Calculated properties

PBE predicts that hexagonal Co6HfGe6 in P6/mmm, hexagonal (uniaxial strain ε = +2% along [11-20]) has a DOS near EF (about ±0.4 eV) of 0.693 states/eV per atom. PBE predicts that tetragonal Cu2NiPd2 in P4/mmm, tetragonal has a largest atomic spin magnetic moment of 0.640 Bohr magnetons. MACE-MPA-0+D3(BJ) (machine-learned potential) gives orthorhombic AgSrPO4 in Cmcm, orthorhombic a K0 of 85 GPa. r2SCAN predicts that La2TiRuO6 in P4/mmm (remark: doubtful: it includes the strain energy of another functional's geometry) has an enthalpy of formation of -2.97 eV per atom. r2SCAN gives GeSi7 in C2/m (-0.75% biaxial strain in the (010) plane) a strain-induced change in total energy of 1.634 meV per atom and a mean in-plane normal stress in the tension-positive convention of -1.667 GPa. SevenNet-0 (machine-learned potential) predicts that cubic ScP in Fm-3m, cubic (using the ScAs cell parameters) (remark: without LO-TO splitting) has a maximum zone-center phonon frequency (no LO-TO splitting) of 206 cm-1. rSCAN predicts that tetragonal PbGeSi14 in P-42m, tetragonal has a calculated minimum direct energy gap of 0.218 eV. PBE gives monoclinic NbTa4TiC6 in Cm, monoclinic (uniaxial strain ε = -4.5% along [010]) a DOS near EF (about ±0.4 eV) of 0.313 states/eV per atom, a strain-induced change in total energy of 37.81 meV per atom and an axial stress under uniaxial loading (tensile positive) of -24.68 GPa. PBE predicts that orthorhombic Zn4PtFeMn2 in Pmmm, orthorhombic has a net magnetic moment μ of 1.04 μB/atom. PET-OMAD-S (machine-learned potential) predicts that alpha-Sn (uniaxial strain ε = -1.6% along [001]) has a volume of 34.6 Å3/atom. Experiment gives unstrained Sn (Fd-3m) a volume of 34.19 Å³/atom (diffraction). r2SCAN gives trigonal MoSnTeO8 in P3m1, trigonal (remark: doubtful: it includes the strain energy of another functional's geometry) an enthalpy of formation of -1.49 eV per atom. PBE predicts that CoPdSi2 in P21 (+1% biaxial strain in the (100) plane) has a volume of 12.7 Å3/atom. PBE gives rhombohedral CdCaLi4Ge2 in R-3m, rhombohedral ((0001)-plane biaxial strain: -1%) a cell length a of 4.585 Å, a unit-cell edge length c of 23.55 Å, a density ρ of 3.781 g/cm^3, a ⟨dNN⟩ of 2.723 Å, a shortest Li–neighbor distance in the first coordination shell of 2.617 Å and a largest Li–ligand distance in the first coordination shell of 3.182 Å. r2SCAN gives a two-dimensional crystal of PbSe (using the SnSe cell parameters) a CBM depth below vacuum of 2.77 eV. PET-OMat-S (machine-learned potential) predicts that rhombohedral CrAgSe2 in R-3m, rhombohedral has a softest optical mode frequency at q = 0 (negative if unstable) of 32.07 cm-1. rSCAN gives monoclinic GeCSi6 in Cm, monoclinic ((100)-plane biaxial strain: -1.2%) a DOS near EF (about ±0.2 eV) of 0.077 states/eV per atom. r2SCAN+rVV10 gives CdI2-type CoBr2 a volume of 24.3 Å3/atom. PBE gives monoclinic SnZrS2Se2 in C2, monoclinic (uniaxial strain ε = +1.5% along [010]) a strain-induced change in total energy of 0.254 meV per atom and an axial stress under uniaxial loading (tensile positive) of 0.140 GPa. rev-vdW-DF2 predicts that h-BN in P63/mmc, hexagonal ((0001)-plane biaxial strain: +1.5%) has an εzz (z normal to the (0001) plane) of 0.246 %. LDA gives HfNbN2 in P-6m2 (on the lattice of HfMoN2) a DOS near EF (about ±0.2 eV) of 0.484 states/eV per atom and a Fermi velocity averaged over the Fermi surface of 5.498 10⁵ m/s. PBEsol gives a two-dimensional crystal of AsI3 a cell length a of 7.080 Å, a ⟨dNN⟩ of 2.845 Å, a separation of the outermost nuclei along the surface normal of 3.322 Å, a shortest As–neighbor distance in the first coordination shell of 2.845 Å and a largest As–ligand distance in the first coordination shell of 2.845 Å. RPBE predicts that orthorhombic MoW2O9 in Cmmm, orthorhombic (remark: doubtful: it includes the strain energy of another functional's geometry) has an enthalpy of formation of -1.87 eV per atom. PBE predicts that CuPt-ordered In0.5Al0.5P ((0001)-plane biaxial strain: -4.5%) has a softest optical mode frequency at q = 0 (negative if unstable) of 72.60 cm-1. PBE predicts that MgZn2O3 in Cm (+1% biaxial strain in the (001) plane) has a hole conductivity effective mass (directional harmonic mean) of 0.702 mₑ, a strain-induced change in total energy of 1.516 meV per atom and a mean in-plane normal stress in the tension-positive convention of 1.995 GPa. MS2 gives hexagonal Ho in P63/mmc, hexagonal a DOS near EF (about ±0.2 eV) of 4.971 states/eV per atom, a Fermi velocity averaged over the Fermi surface of 0.906 10⁵ m/s, a spin polarization ratio near the Fermi energy of -64.24 % and a largest atomic spin magnetic moment of 3.538 Bohr magnetons. Experiment gives Ho (P63/mmc) an ordered moment of 10 μB (hcp, for Ho, neutron diffraction). r2SCAN+D3(BJ)-ATM gives tetragonal chalcocite (Cu2S) (uniaxial strain ε = -0.5% along [110]) a volume of 14.3 Å3/atom. When unstrained Cu2S (P43212) is measured, the volume is 15.02 Å³/atom (diffraction). PBEsol gives CsCl-type RbBr a one-third of the trace of the high-frequency dielectric tensor of 2.999, a static refractive index n(0) averaged over directions of 1.732 and a ne − no of 0.000. Measurements on RbBr (Fm-3m) find an electronic permittivity of 2.34 (square of refractive index). Measurements on RbBr (cubic, Fm-3m) find a refractive index of 1.5539. PET-OMat-S (machine-learned potential) predicts that GaAlSbBi in P3m1 (-1.5% biaxial strain in the (0001) plane) has a volume of 31.2 Å3/atom. PBEsol predicts that Ag3Cu3In2 in Pmm2 (+1% uniaxial strain along [100]) has a volume of 16.5 Å3/atom. r2SCAN gives Ta2O5 in Cmmm (-0.5% biaxial strain in the (100) plane) a hole conductivity effective mass (directional harmonic mean) of 2.095 mₑ, a strain-induced change in total energy of 1.254 meV per atom and a mean in-plane normal stress in the tension-positive convention of -2.636 GPa. mBJ predicts that α-SnCN2H5I3 in Amm2, orthorhombic (uniaxial strain ε = +1.5% along [010]) has a hole conductivity effective mass (directional harmonic mean) of 0.132 mₑ. RPBE gives a two-dimensional crystal of GeSb2Se2Te2 (biaxial in-plane strain ε = +0.75%) an electron effective mass m* of 0.13 mₑ.